Computed values

AlGe2TaO6 in Fm-3m; mBJ; calculated band gap E_g 2.89 eV
CuIn2SnO6 in #187, under 5 GPa; r2SCAN+rVV10; largest local magnetic moment (spin contribution) 0.713 Bohr magnetons
Ta3Mo3C2N in P3; PBEsol; DOS within ~0.2 eV of E_F 0.422 states/eV per atom
VSi2C2Sn in #156; PBE (remark: doubtful: it includes the strain energy of another functional's geometry); ΔE_f 0.57 eV/atom
ordered Ge0.75Si0.25 in #164, under uniaxial strain of +0.8% in the [0001] direction; PET-OMAD-S (machine-learned potential) (remark: without LO-TO splitting); highest Γ-point phonon frequency 386 cm⁻¹
Sr2ZrTiO6 in #99; PBEsol; mean atomic volume 13.0 Å3/atom
1T-hafnium(IV) sulfide in #164, ε_biax = -3.6% in the (0001) plane; HSE06@PBE; calculated band gap E_g 1.25 eV [lab value: unstrained HfS2 (P-3m1): band gap 1.96 eV]
YAl3O6 in #12, (001) plane strained biaxially by -3.6%, remaining dimensions unchanged; r2SCAN; calculated band gap E_g 5.91 eV
Gd3Si2O8Br in Ima2; PBE+U; mean atomic volume 14.6 Å3/atom
ReO3-type tungstia, under uniaxial strain of -3% in the [111] direction; GW (G0W0 from PBE); calculated band gap E_g 0.87 eV [lab value: WO3 (P21/c): band gap 2.8 eV (n-type)]
B2 MgAg; r2SCAN; DOS within ~0.2 eV of E_F 0.264 states/eV per atom; average electron speed at the Fermi level 13.80 10⁵ m/s; G_H 31.41 GPa; E_Hill 82.30 GPa; elastic stiffness coefficient c11 89.74 GPa; elastic stiffness coefficient c12 63.44 GPa [lab value: C11 85.35 GPa (beta', single crystal, 200 K), C12 56.35 GPa (beta', single crystal, 300 K)]
NbWS2Te2 in #156, under uniaxial strain of -1% in the [1-100] direction; PBE; DOS within ~0.2 eV of E_F 0.644 states/eV per atom
CoPtNi2Al4 in I4/mmm, -1.5% biaxial strain in the (001) plane; SevenNet-l3i5 (machine-learned potential); E_strain 1.110 meV per atom; ⟨σ_∥⟩ (tension positive) -0.857 GPa
elpasolite dipotassium sodium aluminum hexafluoride, ε_biax = -2% in the (111) plane; r2SCAN; static relative permittivity 5.7
W3ZrN4 in #156; PET-OMat-S (machine-learned potential); elastic stiffness coefficient c44 33.56 GPa
δ-TiCu in P4/mmm, +1.2% uniaxial strain along [100]; r2SCAN; mean atomic volume 13.9 Å3/atom [lab value: unstrained TiCu (P4/mmm): volume 14.08 Å³/atom (diffraction)]